DFT results

ilmenite-type TiCoO$_{3}$ by PBE+U (remark: the highest of several in any direction) -> LO phonon at Γ 718 cm⁻¹
cubic PbF$_{2}$ by SCAN -> bulk modulus 81 GPa; vs lab value: bulk modulus = 64 GPa (neutron diffraction under pressure)
VCl$_{3}$ in R$\bar{3}$ by optB88-vdW -> formation energy -1.51 eV/atom; vs lab value: formation enthalpy = -580.7 kJ/mol, or -1.505 eV/atom (298 K)
Rh$_{3}$Ce in Pm$\bar{3}$m by HSE06+D3 -> volume 15.4 Å³/atom; vs lab value: volume = 16.28 Å³/atom (diffraction)
bytízite (Cu$_{3}$SbSe$_{3}$) by DFT (PBE) -> formation energy -0.13 eV/atom; vs lab value: formation enthalpy = -164 kJ/mol (at 298 K, by electromotive force measurements)
orthorhombic CuGeO$_{3}$ by r2SCAN+rVV10 -> volume 11.7 Å³/atom; vs lab value: volume = 11.95 Å³/atom (diffraction)
β-HfB$_{2}$O$_{5}$ by optB88-vdW -> formation energy -3.05 eV/atom
ZrSiS in P4/nmm by vdW-DF-cx -> isotropic shear modulus 97.0 GPa, isotropic Young's modulus 236 GPa, isotropic Poisson's ratio 0.218, elastic constant C11 268 GPa, elastic constant C12 80.8 GPa, elastic constant C13 80.9 GPa
InNaSe$_{2}$ in R$\bar{3}$m by HSE06 hybrid DFT -> volume 24.1 Å³/atom; vs lab value: volume = 23.79 Å³/atom (diffraction)
PbFeO$_{4}$B in Pnma by r2SCAN meta-GGA -> elastic constant C33 117 GPa, elastic constant C44 69.4 GPa, elastic constant C66 44.9 GPa
LiBaF3 in Pm-3m by RPBE -> theoretical band gap 6.68 eV; vs lab value: optical gap = 10.08 eV (single crystal, VUV absorption edge)
HgTlCl$_{3}$ in Pnma, on the r2SCAN+rVV10 structure by G0W0@HSE06 -> theoretical band gap 4.62 eV; vs lab value: band gap = 2.74 eV (single crystal, 292 K, optical absorption edge)
V$_{3}$BiPb$_{3}$O$_{12}$ in Cc by AM05 -> volume 16.8 Å³/atom
AlB2-type NbB$_{2}$ by r2SCAN+D4 -> volume 9.2 Å³/atom
C15 GdFe2 in Fd-3m by PBE+D3 -> formation energy -0.11 eV/atom; vs lab value: formation enthalpy = -34.79 kJ/mol (298 K, solution calorimetry in molten Al)
InSmBa$_{2}$Te$_{5}$ in Cmc2$_{1}$, on the r2SCAN+rVV10 structure by HSE06 hybrid DFT (remark: 4f levels left out) -> theoretical band gap 1.35 eV